AlBO₄Pb [Pnma, #62]
functional: r²SCAN, at 300 K with vibrations
volume: 11.7 Å³/atom
measured: volume = 11.33 Å³/atom (diffraction)

zinc-blende ZnSe [F4̄3m, #216]
functional: PBE
bulk modulus: 57 GPa
measured: bulk modulus = 59.5 GPa (cubic, single crystal, 298 K, from single-crystal elastic constants at constant E)

MnO₄Pb₂ [P4̄2₁c, #114]
functional: r²SCAN+D3
lattice constant a: 12.792 Å
lattice constant c: 5.113 Å
measured: a = 12.773, c = 5.142 Å (diffraction)

CrS [C2/c]
functional: rVV10
volume: 15.7 Å³/atom
measured: CrS (P63/mmc): volume = 14.81 Å³/atom (diffraction)

B₈Ce₁₅N₂₅ [R3̄c, #167]
functional: r²SCANh
spin moment of Ce: 0.78 μB

dicalcium cuprate [Immm, #71]
functional: optB86b-vdW
spin moment of Cu: 0.24 μB
measured: ordered moment = 0.1 μB (for Cu, approximate value)

A15 Nb3Al [Pm-3n]
functional: revTPSS
formation energy: -0.18 eV/atom
measured: formation enthalpy = -77 kJ/mol (powder, 298 K, Knudsen effusion vapour pressure)

diamond cubic elemental tin
functional: revPBE+D3
remark: the same as without the splitting, since it has no polar mode
highest phonon at Γ with LO-TO splitting: 185 cm⁻¹
measured: zone-centre LO phonon = 6 THz (α, 90 K, inelastic neutron scattering)

gold monoiodide [P4₂/ncm, #138]
functional: r²SCAN
lattice constant a: 4.398 Å
lattice constant c: 14.343 Å
measured: a = 4.36 Å (AuI type, tetragonal)

cubic indium(III) phosphide [F4̄3m, #216], at the r2SCAN+rVV10 geometry
functional: G0W0 from PBE
theoretical band gap: 1.21 eV
measured: band gap = 1.34 eV (zinc blende, 300 K)

B1 strontia
functional: vdW-DF-cx
TO phonon at Γ: 213 cm⁻¹
measured: zone-centre TO phonon = 227 cm⁻¹

CeCu₂Si₂ [I4/mmm, #139]
functional: r²SCAN
cohesive energy: 4.84 eV per atom